First-principles data

rhombohedral YIn<sub>3</sub>GaN<sub>5</sub> in R3m was studied in HSE06 (remark: without LO-TO splitting), where its highest phonon wavenumber at q = 0 (without LO–TO splitting) equals 683 1/cm.

kotulskite (PdTe) in P63/mmc (-1.2% biaxial strain in the (10-10) plane) was studied in GGA-PBEsol (remark: without LO-TO splitting), where its highest phonon wavenumber at q = 0 (without LO–TO splitting) equals 199 1/cm.

Within PET-OMAD-S+D3(BJ) (machine-learned potential), monoclinic ordered InSe<sub>0.25</sub>S<sub>0.75</sub> in Cm (remark: without LO-TO splitting) is found to have a highest phonon wavenumber at q = 0 (without LO–TO splitting) of 309 1/cm.

Within PET-MAD-S 1.6 (machine-learned potential), monoclinic Ge<sub>5</sub>C in P2<sub>1</sub> (remark: without LO-TO splitting) is found to have a highest phonon wavenumber at q = 0 (without LO–TO splitting) of 539 1/cm.

Within HSE06, orthorhombic Ca<sub>2</sub>PF in Pmmn (+3% biaxial (001) strain at constant perpendicular cell length) (remark: without LO-TO splitting) is found to have a highest phonon wavenumber at q = 0 (without LO–TO splitting) of 317 1/cm.

Experimentally, unstrained MgGeO3 (R-3) has a highest zone-centre phonon of 722 cm⁻¹ (powder, Raman and infrared spectroscopy). Within HSE06+D3, monoclinic MgGeO<sub>3</sub> in P2<sub>1</sub>/m (+3.6% biaxial strain parallel to (001)) (remark: without LO-TO splitting) is found to have a highest phonon wavenumber at q = 0 (without LO–TO splitting) of 837 1/cm.

tetragonal TaSi in I4<sub>1</sub>md (lattice fixed to that of TaAs) was studied in GGA-PBEsol (remark: without LO-TO splitting), where its highest phonon wavenumber at q = 0 (without LO–TO splitting) equals 379 1/cm.

trigonal ordered In<sub>0.25</sub>Al<sub>0.75</sub>Sb in P3m1 was studied in GGA-PBEsol (remark: without LO-TO splitting), where its highest phonon wavenumber at q = 0 (without LO–TO splitting) equals 319 1/cm.

Within GGA-PBEsol, BaHfSb2 in R-3m (on the lattice of BaHfAs2) (remark: without LO-TO splitting) is found to have a highest phonon wavenumber at q = 0 (without LO–TO splitting) of 195 1/cm.

Within GGA-PBEsol, tetragonal WPt<sub>2</sub>Cu in P4/mmm (+1.5% biaxial strain parallel to (100)) (remark: without LO-TO splitting) is found to have a highest phonon wavenumber at q = 0 (without LO–TO splitting) of 205 1/cm.

rhombohedral ordered Si<sub>2.5</sub>Ge<sub>1.5</sub>C in R3m was studied in r²SCAN (remark: without LO-TO splitting), where its highest phonon wavenumber at q = 0 (without LO–TO splitting) equals 745 1/cm.

As measured, unstrained Sr2TiO4 (I4/mmm) has a highest zone-centre phonon of 578 cm⁻¹ (powder, Raman). Ruddlesden-Popper Sr<sub>2</sub>TiO<sub>4</sub> (+1% biaxial strain parallel to (110)) was studied in r²SCAN (remark: without LO-TO splitting), where its highest phonon wavenumber at q = 0 (without LO–TO splitting) equals 552 1/cm.

Within GGA-PBEsol, monoclinic SrCa<sub>5</sub>O<sub>6</sub> in C2/m (-0.5% biaxial strain parallel to (001)) (remark: without LO-TO splitting) is found to have a highest phonon wavenumber at q = 0 (without LO–TO splitting) of 473 1/cm.

rhombohedral Cd<sub>4</sub>Zn<sub>3</sub>S<sub>5</sub>Te<sub>2</sub> in R3m was studied in PET-OMat-S+D3(BJ) (machine-learned potential) (remark: without LO-TO splitting), where its highest phonon wavenumber at q = 0 (without LO–TO splitting) equals 321 1/cm.

cubic PbWF<sub>6</sub> in Fm-3m (lattice fixed to that of CaWF<sub>6</sub>) was studied in r²SCAN (remark: without LO-TO splitting), where its highest phonon wavenumber at q = 0 (without LO–TO splitting) equals 736 1/cm.

Within r²SCAN, trigonal HfCrC in P3m1 (remark: without LO-TO splitting) is found to have a highest phonon wavenumber at q = 0 (without LO–TO splitting) of 621 1/cm.

trigonal SrCu<sub>2</sub>F<sub>6</sub> in P-31m was studied in GGA-PBEsol (remark: without LO-TO splitting), where its highest phonon wavenumber at q = 0 (without LO–TO splitting) equals 429 1/cm.

TaNi2Al in Fm-3m (-0.5% biaxial strain in the (001) plane) was studied in PET-MAD-S 1.6 (machine-learned potential) (remark: without LO-TO splitting), where its highest phonon wavenumber at q = 0 (without LO–TO splitting) equals 295 1/cm.

Al2B2PAs3 in Cm was studied in r²SCAN (remark: without LO-TO splitting), where its highest phonon wavenumber at q = 0 (without LO–TO splitting) equals 637 1/cm.

Within LDA, L12 Ni3Sn in Pm-3m (remark: without LO-TO splitting) is found to have a highest phonon wavenumber at q = 0 (without LO–TO splitting) of 271 1/cm.

Within Stillinger-Weber (force field), orthorhombic ordered Hg<sub>0.8</sub>Cd<sub>0.2</sub>Se<sub>0.4</sub>Te<sub>0.6</sub> in Imm2 (+1% biaxial strain parallel to (010)) (remark: without LO-TO splitting) is found to have a highest phonon wavenumber at q = 0 (without LO–TO splitting) of 227 1/cm.

monoclinic HgSb<sub>2</sub>S<sub>2</sub>Cl<sub>2</sub> in C2/m was studied in r²SCAN (remark: without LO-TO splitting), where its highest phonon wavenumber at q = 0 (without LO–TO splitting) equals 310 1/cm.

monoclinic Au<sub>2</sub>SiS<sub>3</sub> in Cc was studied in GGA-PBEsol (remark: without LO-TO splitting), where its highest phonon wavenumber at q = 0 (without LO–TO splitting) equals 560 1/cm.

cubic LiRu<sub>2</sub>Si in Fm-3m was studied in HISS (remark: without LO-TO splitting), where its highest phonon wavenumber at q = 0 (without LO–TO splitting) equals 531 1/cm.